DFT results

* HfZrV2Sn2 (#63): r²SCAN (remark: doubtful: the cell and its end members may not have kept one structure) energy of mixing from HfVSn and ZrVSn in the I4/mmm structure 0.256 meV/atom
* Cd4BiTeSBr (#119), on the lattice of Ca4BiTeSBr: rev-vdW-DF2 density of states within about 0.2 eV of the Fermi level 0.432 states/eV per atom
* Ba3SiO5 (#140): r²SCAN static permittivity 22.8
* LaGa2Sb (#123): r2SCAN+SOC energy of formation -0.60 eV per atom
* zircon-type BiVO4: r²SCAN computed band gap 2.87 eV
* Zn2SnSiAs4 (#121), at 1 GPa: MACE-MPA-0 (machine-learned potential) volume 23.8 Å³ per atom
* In3Ga2As4Sb (R3m), at 4.5 GPa: optPBE-vdW lowest optical phonon at the zone centre (negative if imaginary) 18.49 cm⁻¹
* WMoPd4 (#123): EAM (force field) lowest optical phonon at the zone centre (negative if imaginary) 48.02 cm⁻¹
* B5N4P (#119): SOGGA volume 6.8 Å³ per atom
* Ca2Mg3Pd2 (#12), +2% biaxial strain in the (001) plane, other dimensions held: PBEsol density of states within about 0.2 eV of the Fermi level 0.516 states/eV per atom, energy relative to the unstrained cell 5.959 meV/atom, mean in-plane stress, positive in tension 2.026 GPa
* In2AlGaSe4 (#1): r²SCAN computed band gap 0.86 eV
* Ru3CdAl4 (#47): PET-MAD-S 1.6 (machine-learned potential) lowest optical phonon at the zone centre (negative if imaginary) 108.6 cm⁻¹
* cubic CsCdCl3 (#221): PET-OMAD-S (machine-learned potential) (remark: without LO-TO splitting) top optical phonon 234 cm⁻¹
* hexagonal HfB2: PBEsol volume 9.7 Å³ per atom [lab value: volume 9.90 Å³/atom (diffraction)]
* BaSrW2O8 (I-4): PBE0 computed band gap 6.78 eV
* La2ZnSi (#225): MS0 density of states within about 0.2 eV of the Fermi level 0.599 states/eV per atom, mean Fermi velocity 4.103 10⁵ m/s